Calculated properties

AgAu2Sn [R3m, rhombohedral]; GGA-PBE (remark: doubtful: it includes the strain energy of another functional's geometry); heat of formation: -0.02 eV per atom
CsRbOs4O12 [I-4m2, tetragonal], -1% biaxial strain in the (001) plane; MACE-MPA-0 (machine-learned potential); cell volume per atom: 14.9 Å³ per atom
ZrTe [P-6m2], +0.75% biaxial strain in the (0001) plane; r²SCAN+SOC; calculated bandgap energy: 0.00 eV
WZ GaAs, -2.25% uniaxial strain along [11-20], other dimensions held; bond-order (force field); lowest ω_opt(Γ) (< 0 if imaginary): 92.23 cm⁻¹
BaCd4La [F-43m, cubic], -1.5% uniaxial strain along [001]; PET-OMAD-S (machine-learned potential); cell volume per atom: 26.5 Å³ per atom
HfTiV2Se8 [Cmm2, orthorhombic]; revPBE; net magnetization: 0.18 μB/atom
HfAl [P-6m2], -2% uniaxial strain along [1-100]; vdW-DF-cx; cell volume per atom: 19.2 Å³ per atom
PbSnO3 [Pm-3m, cubic], on the lattice of PbTiO3; GGA-PBEsol; G_VRH: 117.5 GPa; modulus of elasticity (Hill average): 308.2 GPa; elastic stiffness constant C11: 486.2 GPa; elastic stiffness constant C12: 164.8 GPa; elastic stiffness constant C44: 95.14 GPa
Sr2HfZrO6 [P4/mcc]; HSE06@PBE; calculated bandgap energy: 5.64 eV
MgSiN2 [P3m1], +0.5% biaxial strain in the (0001) plane; mBJ; calculated bandgap energy: 2.26 eV [expt.: unstrained MgSiN2 (wurtzite-type superstructure, orthorhombic, Pna21): band gap = 5.6 eV (powder, X-ray absorption and emission spectroscopy)]
Ta2NbN3 [R32], +1.6% biaxial strain in the (10-10) plane, other dimensions held; r²SCAN; total energy per atom referenced to zero strain: 14.87 meV atom⁻¹; average of the two in-plane principal stresses (tension taken as positive): 13.34 GPa
CsTlSnF6 [P3m1, trigonal]; GGA-PBE (remark: doubtful); electron effective mass m*: 1.54 m_e
NbVO5 [Cm, monoclinic], -3.6% biaxial strain in the (001) plane; r²SCAN; cell volume per atom: 12.9 Å³ per atom
NbMo2CN2 [P3m1, trigonal]; r²SCAN; cell volume per atom: 10.5 Å³ per atom
Hg2CrO4, isolated sheet; r²SCAN; calculated direct band gap: 2.049 eV
Sn2S2SeTe [P3m1, trigonal], +1.5% biaxial strain in the (0001) plane; LDA; cell volume per atom: 24.8 Å³ per atom
SiGeO4 [Cmmm, orthorhombic]; rigid-ion Morse (force field); G_VRH: 150.4 GPa; modulus of elasticity (Hill average): 385.7 GPa; VRH Poisson's ratio: 0.282; aggregate compressional wave velocity VP: 9.816 km/s; polycrystalline transverse sound velocity: 5.409 km/s; θD^el: 867.1 K
TiN, +1.5% biaxial strain in the (001) plane; MEAM (force field); lowest ω_opt(Γ) (< 0 if imaginary): 415.8 cm⁻¹
α-CsCl [Pm-3m, cubic]; PBE+D3(BJ); cell volume per atom: 35.2 Å³ per atom [expt.: volume = 35.04 Å³/atom (diffraction)]
BiOF [Pbcm]; mBJ; calculated bandgap energy: 4.69 eV [expt.: BiOF (P4/nmm): band gap = 3.6 eV (direct)]
WSeTe, isolated sheet; GGA-PBE (remark: doubtful); ionisation energy: 5.34 eV
Ni2GeSi2 [I4/mmm, tetragonal]; MACE-MPA-0 (machine-learned potential) (remark: doubtful: it relaxed to a cell whose proportions differ from the given one's by over 8%); cell volume per atom: 14.3 Å³ per atom
Sc2BiAlO6 [R3, rhombohedral]; LAK (remark: doubtful: it includes the strain energy of another functional's geometry); heat of formation: -2.99 eV per atom
ThOSe [P4/nmm, tetragonal], on the lattice of ThOTe; LDA; calculated direct band gap: 0.982 eV [expt.: unstrained ThOSe (P4/nmm): band gap = 1.65 eV (single crystal, single-crystal optical absorption)]
Ca2HgH6 [I4/mmm, tetragonal]; LDA; heat of formation: -0.50 eV per atom
RuRh [Cmmm]; GGA-PBE; calculated bandgap energy: 0.00 eV
Cu5Ni [P-6m2, hexagonal]; r²SCAN; electronic DOS in a window of about ±0.2 eV centered on the Fermi energy: 0.438 states/eV per atom; degree of spin polarisation around EF: -16.08 %; largest atomic spin magnetic moment: 0.308 Bohr magnetons
Zn3Sb2 [Pn-3m, cubic], at 3 GPa; WC; cell volume per atom: 23.6 Å³ per atom
SnZnO2 [P4mm, tetragonal], at 1 GPa; PBE+D3+U (remark: doubtful); directionally averaged hole effective mass (harmonic mean): 0.894 m_e
MgZnTe2 [R3m, rhombohedral]; GGA-PBEsol; cell volume per atom: 30.6 Å³ per atom
Sn4Ge3 [C2/m]; SCAN; calculated bandgap energy: 0.00 eV
Zn5S4Se [R3m]; Stillinger-Weber (force field); cell volume per atom: 20.4 Å³ per atom